Computed values

At the PET-MAD-S 1.6 (machine-learned potential) level, VP4 (space group C2/c) (+1.5% biaxial strain in the (100) plane, other dimensions held) shows a strain energy of 5.192 meV atom⁻¹ and a mean in-plane stress (negative in compression) of 3.456 GPa. According to rev-vdW-DF2, NiPt3Te8 (space group R-3m) has an E_form of -0.29 eV/atom. At the r2SCAN+rVV10 level, VN2S6 (space group R3) (remark: doubtful: it includes the strain energy of another functional's geometry) shows an E_form of 0.04 eV/atom. According to DFT (r2SCAN), CoAl2TeO8 (space group Cmmm) has a V/N of 9.4 Å^3/atom. According to hybrid DFT (HSE06), Mo2PbSrO8 (space group I-4) (+0.8% [001] uniaxial strain) has a calculated E_g of 4.40 eV. According to rVV10, C4H12Br2CuN20 (space group P4nc) has a V/N of 10.8 Å^3/atom. Experiment gives unstrained Zr3O (R-3c) a volume of 17.83 Å³/atom (diffraction). At the DFT (r2SCAN) level, Zr3O (space group R-3c) (+2.25% [11-20] uniaxial strain) shows a V/N of 18.1 Å^3/atom. At the DFT (r2SCAN) level, Al4CoGd (space group Cmcm) (remark: doubtful: it includes the strain energy of another functional's geometry) shows an E_form of -0.49 eV/atom.